DFT results

Q: What does PBE give for Mo1 O6 W1 in Amm2 (P = 6 GPa)?
A: The cell parameter a is 7.399 angstrom, the b lattice parameter is 5.463 angstrom, the unit-cell edge length c is 5.487 angstrom, the mass density is 5.627 g cm⁻³ and the average nearest-neighbor distance is 1.796 angstrom.

Q: What does PBEsol give for Al1 Cu1 Ru2 in Pmn2₁?
A: The cell parameter a is 4.324 angstrom, the b lattice parameter is 4.553 angstrom, the unit-cell edge length c is 5.294 angstrom, the mass density is 9.326 g cm⁻³, the average nearest-neighbor distance is 2.583 angstrom and the minimum first-shell coordination distance d_min of Cu is 2.578 angstrom.

Task: estimate the PBE+D3(BJ) result for ScSbSeTe2 in R3m.
Answer: cell parameter a 4.056 angstrom, unit-cell edge length c 29.21 angstrom, mass density 5.996 g cm⁻³, average nearest-neighbor distance 2.861 angstrom, minimum first-shell coordination distance d_min of Se 2.788 angstrom and largest Se–ligand distance in the first coordination shell 3.122 angstrom

Q: What does PBEsol give for Hf1 O8 Zr3 in P4̄2m?
A: The cell parameter a is 5.061 angstrom, the unit-cell edge length c is 5.165 angstrom, the mass density is 7.284 g cm⁻³, the average nearest-neighbor distance is 2.066 angstrom, the minimum first-shell coordination distance d_min of Hf is 2.050 angstrom and the largest Hf–ligand distance in the first coordination shell is 2.050 angstrom.

Q: What does r2SCAN give for Co6 Ta1 V1 in P6̄m2?
A: The cell parameter a is 5.038 angstrom, the unit-cell edge length c is 4.052 angstrom, the mass density is 10.92 g cm⁻³, the average nearest-neighbor distance is 2.444 angstrom, the minimum first-shell coordination distance d_min of Co is 2.377 angstrom and the largest Co–ligand distance in the first coordination shell is 2.661 angstrom.

Task: estimate the rev-vdW-DF2 result for tin(II) oxide in Cmc2₁.
Answer: cell parameter a 4.600 angstrom, b lattice parameter 5.155 angstrom, unit-cell edge length c 12.12 angstrom, mass density 6.224 g cm⁻³, average nearest-neighbor distance 2.162 angstrom and minimum first-shell coordination distance d_min of O 2.162 angstrom
Measurements on it find a = 5, b = 5.72, c = 11.12 Å (diffraction, on the paper's own axes). Measurements on SnO (P4/nmm) find a density of 6.45 g/cm³ (given as specific gravity).

Task: estimate the PBE result for B2 Na4 O5 in C2/c.
Answer: cell parameter a 10.70 angstrom, b lattice parameter 8.069 angstrom, unit-cell edge length c 6.410 angstrom, mass density 2.474 g cm⁻³, average nearest-neighbor distance 1.737 angstrom and conventional unit cell angle β 110.0 degrees
Experiment gives it a = 10.618, b = 8.015, c = 6.287 Å (on the paper's own axes).

Task: estimate the PBE result for Co1 La2 O6 Ti1 in Fm3̄m (remark: not the ground state).
Answer: cell parameter a 7.867 angstrom, mass density 6.557 g cm⁻³ and average nearest-neighbor distance 2.111 angstrom